Computed values

Formula & Symmetry & System & measured & Method & Calculated band gap [eV] \\
\hline
SnGeO4 & P-421m & (100) surface, 9.3 Å film & - & PBE+D3(BJ) & 1.49 \\
HfSnTeS$_{3}$ & Pm, No. 6 & - & - & PBE+D3(BJ) & 0.00 \\
Ru & Fm-3m, No. 225 & - & Ru (P63/mmc): band gap 0 eV (a metal, no gap) & RPBE & 0.00 \\
alpha-MgCl$_{2}$ & - & 2D sheet, layer count 1 & bulk MgCl2 (R-3m): band gap 7.5 eV (estimated from Cl K X-ray emission and absorption spectra) & HSE06@PBE & 7.43 \\
phenacite-type Ge$_{3}$N$_{4}$ & - & (0001) slab, film 7.8 angstroms in thickness & - & HSE06@PBE & 1.77 \\
VTaO$_{4}$ & I-4m2, No. 119 & (100) slab, film 5.8 angstroms in thickness & - & r2SCAN+rVV10 & 0.00 \\
MgHgSe2 & P3m1 & (11-20) surface, 6.4 Å film & - & HSE06@PBE & 2.56 \\
SnSi$_{2}$S$_{2}$O$_{4}$ & P1, No. 1 & - & - & HSE06@PBE & 3.23 \\